Simulation summary

compound; symmetry; system; theory; remark; result; experiment
YAl2; Fd-3m; Si substituting for Al, 1 in 16; PET-MAD-S 1.6 (machine-learned potential); -; substitution energy 0.16 eV; -
Hg2 Se1 Te2 Zn1; Imm2; (100) facet, 8.8 Å film; PBE+D3(BJ); doubtful: it includes the strain energy of another functional's geometry; specific surface energy 0.30 J/m²; -
SrRuO3; Imma; Cl substituting for O (4-fold site), 8.33% Cl; DFT (PBE); -; "a-axis lattice constant 5.722 Å; cell parameter along the b axis 7.956 Å; unit-cell edge length c 5.803 Å; average nearest-neighbor distance at the 2-coordinate dopant site 2.340 Å; change in average atomic volume 5.888 %"; -
NbSi2C3; I-4m2; -; DFT (PBEsol); doubtful; DOS near EF (about ±0.4 eV) 0.377 states/eV per atom; -
Cu1 Fe1 O1 Se1; P3m1; Cl replacing Se (Cl(Se)), 25% Cl; hybrid DFT (HSE06); not the ground state; "total spin magnetic moment of the cell 17.21 μB; largest local magnetic moment (spin contribution) 3.789 μB"; -
ordered Zr0.2Ti0.8N; I4/m; neutral Ti monovacancy (V(Ti)), 30-atom cell, from the pure elements; DFT (r2SCAN); -; E_f 2.68 eV; -
Rh2 Sr1; Fd-3m; neutral Sr monovacancy (V(Sr)), 24-atom cell, Sr-rich; rVV10; doubtful: it includes the strain energy of another functional's geometry; E_f 2.61 eV; -
L10 PdPt; -; neutral Pt monovacancy (V(Pt)), 32-atom cell; DFT (r2SCAN); doubtful; DOS near EF (about ±0.4 eV) 1.498 states/eV per atom; -
Ga2AlAs2Sb; P3m1; Si substituting for As (next to 3 Al and 1 Ga), 1 in 8; DFT (PBEsol); -; calculated E_gap (HOMO-LUMO) 0.000 eV; -
NaO; P31m; N substituting for O (site 1 of 2), 1 in 18; DFT (PBEsol); -; "calculated widest band gap in the vicinity of the Fermi level 0.761 eV; calculated E_gap (HOMO-LUMO) 0.000 eV"; -
scandium orthoaluminate; C2/m; (100) facet, 12.3 Å film; MACE-MPA-0 (machine-learned potential); -; specific surface energy 0.51 J/m²; -
Bi1 F1 S2 Sr1; P4/nmm; -; optB88-vdW; doubtful: the k-points may have missed a band edge, or a crossing of bands; calculated bandgap energy 0.90 eV; optical gap 1.07 eV (at an unstated temperature, by optical absorption, on a powder)
Al2 C1 Te1; R3m; (11-20) facet, 12.7 Å film; PET-MAD-S 1.6 (machine-learned potential); -; specific surface energy 0.40 J/m²; -
O6 Sc3 Y1; R3; -; DFT (PBEsol); -; "a-axis lattice constant 5.480 Å; unit-cell edge length c 14.44 Å; density 4.240 g/cc; nearest-neighbor distance averaged over all atoms 2.096 Å; mean nearest-neighbour (NN) distance of scandium for a coordination number of 6 2.121 Å"; -
germanium(IV) oxide; C222_1; -; HSE06@PBE; -; calculated lowest direct bandgap 5.361 eV; GeO2 (rutile, P42/mnm): band gap 4.68 eV (10 K, optical absorption)
boron nitride; Fmm2; atomically thin sheet, 4 layers; DFT (PBE); -; IP 5.70 eV; -